LiTiIrSn (F-43m) / HSE06 hybrid DFT / calculated energy gap: 1.78 eV
HfFeAs (P-62m), using the NbFeAs cell parameters / DFT (PBEsol) / bulk elastic modulus: 253 GPa
HfRh (P4/mmm) / DFT (PBEsol) / volume per atom: 17.0 Å^3/atom; vs measured: HfRh (Pm-3m): volume 16.80 Å³/atom (diffraction)
wurtz-stannite MgCu2SiS4, +1.5% equibiaxial strain in (100), other strain components zero / DFT (PBEsol) / hole effective mass mh* harmonically averaged over directions: 0.753 m_0 / strain energy: 4.349 meV atom⁻¹ / mean in-plane normal stress in the tension-positive convention: 2.617 GPa
KO3Br (P21/m) / SevenNet-0 (machine-learned potential) / volume per atom: 20.1 Å^3/atom; vs measured: KO3Br (R3m): volume 16.95 Å³/atom (diffraction)
InGa2BN4 (P-4m2) / DFT (PBEsol) / calculated direct gap Eg,dir: 1.160 eV
ordered MoS0.5Te1.5 (P-3m1), P3m1 site ordering, fraction of unlike pairs = 14% / rev-vdW-DF2 (remark: doubtful: a label or description may not fit the structure that was computed) / total energy with respect to the P3m1 configuration with 22% unlike-atom pairs: 3.813 meV atom⁻¹
hexagonal Rb2MnF6, AFM, alternating (0001) planes / HSE06 hybrid DFT (remark: doubtful: it includes the strain energy of another functional's geometry) / energy relative to the FM-initialized state: 0.09 meV per Mn atom
MgCa (Pm-3m) / HSE06 hybrid DFT / density of electronic states g(E) within roughly 0.2 eV on either side of the Fermi level: 0.665 states/eV per atom / VRH shear modulus G: 15.01 GPa / Young's modulus E in the Hill approximation: 37.70 GPa / stiffness matrix element C11: 33.76 GPa / stiffness matrix element C12: 21.65 GPa / stiffness matrix element C44: 27.10 GPa
B4P3Bi (I-42m) / r2SCAN+D4 (remark: doubtful: it includes the strain energy of another functional's geometry) / heat of formation: -0.08 eV/atom
SrRu2S6 (P-31m) / SOGGA11 / bulk elastic modulus: 92 GPa
MgLu3Rh3Zn2 (Amm2) / PET-MAD-S 1.6 (machine-learned potential) / wavenumber of the lowest-lying optical phonon at the Brillouin zone centre (negative if imaginary): 72.59 1/cm
NbRu5NiAl5 (I-4m2) / r2SCAN+rVV10 / calculated energy gap: 0.00 eV
Sc8Ge4TeSe3 (R-3m), using the Sc8Si4TeSe3 cell parameters / DFT (PBEsol) / density of electronic states g(E) within roughly 0.4 eV on either side of the Fermi level: 0.279 states/eV per atom / polycrystalline Poisson's ratio ν (Hill average): 0.274 / longitudinal sound velocity vl (polycrystalline): 5.287 km/s / transverse elastic wave velocity in the polycrystal: 2.950 km/s / Debye temperature from elastic constants: 357.8 K
Zr2N2O (I4/mmm), +3% biaxial strain in the (100) plane, other dimensions held / SCAN+rVV10 / calculated direct gap Eg,dir: 2.290 eV
In2GaAlO6 (Cm) / mBJ / conduction-band effective mass: 0.35 m_0
Y3ZrO (Pm-3m) / DFT (PBEsol) / bulk elastic modulus: 81 GPa
SrHoNi4C7 (P6_3mc) / DFT (PBE) / volume per atom: 11.8 Å^3/atom
RbAlSe2O8 (P-3m1), 12 GPa / mBJ (remark: doubtful) / hole effective mass mh* harmonically averaged over directions: 3.056 m_0
Pb2CaNBi (P4/mmm) / BEEF-vdW / heat of formation: -0.10 eV/atom
Ta2HfSiC4 (P3m1) / DFT (PBEsol) / bulk elastic modulus: 183 GPa
HfFe3PtNi (Pmm2), 2.5 GPa / optB88-vdW / density of electronic states g(E) within roughly 0.2 eV on either side of the Fermi level: 0.970 states/eV per atom / electron spin polarization in an energy window around EF: -45.20 % / maximum local spin moment: 2.534 μ_B
Cu2CdSnSeTe3 (Aem2) / r2SCAN meta-GGA / volume per atom: 28.8 Å^3/atom
cubic AlN (F-43m), 12 GPa / vdW-DF-cx / conduction-band effective mass: 0.36 m_0
IrPdNi5 (Imm2) / PET-OMat-S (machine-learned potential) / bulk elastic modulus: 207 GPa
Cd2InSn (P2_1/m) / rMS-RPBEl / calculated energy gap: 0.00 eV
FeZn2 (Pnma) / DFT (PBEsol) / density of electronic states g(E) within roughly 0.4 eV on either side of the Fermi level: 0.545 states/eV per atom / electron spin polarization in an energy window around EF: -35.98 % / maximum local spin moment: 2.198 μ_B
La2LuNi9 (R-3m) / r2SCAN meta-GGA / calculated energy gap: 0.00 eV
Ga2BAs2Sb (P3m1) / PET-OMAD-S (machine-learned potential) / VRH shear modulus G: 34.64 GPa / Young's modulus E in the Hill approximation: 89.67 GPa / stiffness matrix element C11: 120.8 GPa / stiffness matrix element C12: 48.77 GPa / stiffness matrix element C13: 38.27 GPa / stiffness matrix element C33: 164.9 GPa
Cu5AuAg2In6Sn2 (Fmm2), under biaxial strain of +2.4% in the (010) plane / r2SCAN meta-GGA / maximum distance from Ag to its first-shell neighbors: 3.158 Å / out-of-plane strain normal to (010): -2.606 %
Cd2CoPtN (P4/mmm) / r2SCAN meta-GGA / heat of formation: 0.18 eV/atom
Co3PdGe4 (C2/m) / SevenNet-0 (machine-learned potential) / bulk elastic modulus: 147 GPa